Computed values

compound & symmetry & case & method & remark & magnetic moment [μ_B/atom] & experiment \\
\hline
Ta$_2$Ti$_2$CN$_3$ & Pm, monoclinic & lattice parameters set to Ta$_2$W$_2$CN$_3$ values & DFT (LDA) & - & 0.0 & - \\
ErGeS & P4/nmm & - & LDA (VWN) & - & 0.9 & - \\
VSe$_2$ & R-3m, rhombohedral & - & DFT (LDA) & - & 0.0 & - \\
MnFe$_2$Si & Fm-3m, cubic & +1.6% (110) biaxial strain & DFT-r2SCAN & - & 1.4 & unstrained MnFe2Si (Fm-3m): saturation moment per atom = 0.65 μB (magnetization) \\
Na$_2$ScMnSe$_4$ & P2/m, monoclinic & - & PBEsol+SOC & - & 0.5 & - \\
MnHfH6 & R-3m & - & DFT (LDA) & - & 0.1 & - \\
VNiSb & F-43m & at 2.5 GPa & DFT-PBEsol & - & 0.7 & - \\
Co$_3$PtN & Pm-3m, cubic & -1% (001) biaxial strain & DFT-HSE06 & - & 1.2 & - \\
DyHBr$_2$ & P6$_3$/mmc, hexagonal & - & HSE06+D3(BJ) & - & 1.2 & - \\
L10 CoPt & - & - & TM & - & 1.1 & net moment = 1.2 μB/atom \\
KSc$_2$FeO$_6$ & R-3, rhombohedral & lattice parameters set to KLa$_2$FeO$_6$ values & DFT-r2SCAN & - & 0.3 & - \\
CoCd$_3$O$_4$ & Pmmm, orthorhombic & - & DFT-PBEsol & - & 0.0 & - \\
CaInFeF$_6$ & P312, trigonal & - & DFT (LDA) & - & 0.6 & - \\
Ba$_2$RuAlO$_6$ & Fm-3m, cubic & shear strain of +4.5% between the [110] and [001] directions & r2SCAN+D3(BJ)-ATM & not the ground state & 0.3 & - \\
Sc$_3$CoIn$_2$ & P4/mmm, tetragonal & - & DFT-PBEsol & - & 0.1 & - \\
V2CO & P4/mmm & - & DFT-r2SCAN & not the ground state; doubtful & 0.3 & - \\
ordered YTiSn$_{0.75}$Ge$_{0.25}$ & I4mm, tetragonal & - & DFT (LDA) & - & 0.0 & - \\
ScCu$_2$O$_4$ & I4$_1$/a, tetragonal & - & DFT-HSE06 & - & 0.1 & - \\
MnRu$_2$Ga & R-3m, rhombohedral & - & DFT-HSE06 & - & 0.0 & - \\
CsRhF$_6$ & R-3, rhombohedral & - & DFT-HSE06 & - & 0.2 & - \\
MgCdCu2O4 & R3m & - & DFT-r2SCAN & - & 0.2 & - \\
LiLa2RuO6 & P21/c & - & DFT-HSE06 & not the ground state & 0.3 & - \\
TaPd$_2$Ni & P4/mmm, tetragonal & -3.6% (001) biaxial strain & vdW-DF2 & - & 0.1 & - \\
NiFe$_2$ZnN & P4/mmm, tetragonal & - & N12 & - & 0.7 & - \\
KBaTi$_2$O$_6$ & Fm-3m, cubic & - & PBEsol+SOC & - & 0.0 & - \\
Sr$_2$NiO$_2$F$_2$ & I4/mmm, tetragonal & - & BLYP & - & 0.1 & - \\
Na$_2$RuBr$_6$ & R-3, rhombohedral & - & HISS & - & 0.2 & - \\
Ni$_2$GeO$_4$ & Fd-3m, cubic & - & r2SCAN+rVV10 & - & 0.6 & - \\
VTiS$_3$Se & P3m1, trigonal & - & rVV10+SOC & - & 0.2 & - \\
VHf$_2$S$_2$Se$_4$ & C2, monoclinic & lattice parameters set to SnHf$_2$S$_2$Se$_4$ values & DFT-HSE06 & - & 0.1 & - \\
L12 Ni3Fe & Pm-3m & -1% uniaxial strain along [110] & DFT-PBEsol & - & 1.2 & unstrained Ni3Fe (Cu3Au type, Pm-3m): saturation moment per atom = 1.2 μB (ordered, approximate) \\
hexagonal Mn$_3$Ge & P6$_3$/mmc, hexagonal & -2.4% (11-20) biaxial strain & r2SCAN+rVV10 & - & 2.5 & unstrained Mn3Ge (D0_22, I4/mmm): saturation moment per atom = 0.23 μB (298 K, composition Mn3.4Ge) \\